First-principles data

MoSeS (C2/m), sheet, 2 layers by optB86b-vdW => hole effective mass mh* harmonically averaged over directions 1.215 m_e
KTlTiF6 (P3m1) by r2SCAN meta-GGA (remark: doubtful) => hole effective mass mh* harmonically averaged over directions 2.117 m_e
Li4SO3 (P3m1, no. 156) by r2SCAN meta-GGA (remark: doubtful: the gap is so narrow that the bands may be inverted) => hole effective mass mh* harmonically averaged over directions 0.715 m_e
orthorhombic germanium monosulfide (Pnma, no. 62) by rSCAN => hole effective mass mh* harmonically averaged over directions 0.477 m_e; vs measured: hole mass 2.44 m_e (orthorhombic layered, along c, 77 K, ARPES)
Zr2SiGeO8 (Pmmm, no. 47) by mBJ (remark: doubtful) => hole effective mass mh* harmonically averaged over directions 3.114 m_e
ordered In0.6Ga0.4P (I-4m2, no. 119) by GGA-PBE => hole effective mass mh* harmonically averaged over directions 0.142 m_e, shear modulus (VRH average) 37.18 GPa, E_Hill 93.82 GPa, stiffness matrix element C11 121.6 GPa, stiffness matrix element C12 25.05 GPa
InGa5P3As3 (Cm, no. 8) by revPBE => hole effective mass mh* harmonically averaged over directions 0.177 m_e
In2Sc4AlN7 (Imm2, no. 44) by GGA-PBE => hole effective mass mh* harmonically averaged over directions 0.642 m_e